DFT results

Within GGA-PBE, an atomically thin sheet of 1T-hafnium disulfide (space group P-3m1) (2L) is found to have a calculated min. direct gap of 2.002 eV.
Experiment gives bulk CdSiAs2 (I-42d) a band gap of 1.6 eV. The (110) surface of chalcopyrite CdSiAs2 (space group I-42d) (4.2 Å film) was studied in DFT-LDA, where its calculated min. direct gap equals 1.111 eV.
In experiments on MoWS2Se2 (alloy, P63/mmc), the optical gap is 1.74 eV (nanostructure, UV-Vis absorbance). An atomically thin sheet of MoWS2Se2 (space group Cm) (1-layer-thick film) was studied in PBE0@PBE, where its calculated min. direct gap equals 2.727 eV.
A sheet of W3S4Se2 (space group Cm) (1 layer) was studied in HSE06@PBE, where its calculated min. direct gap equals 2.437 eV.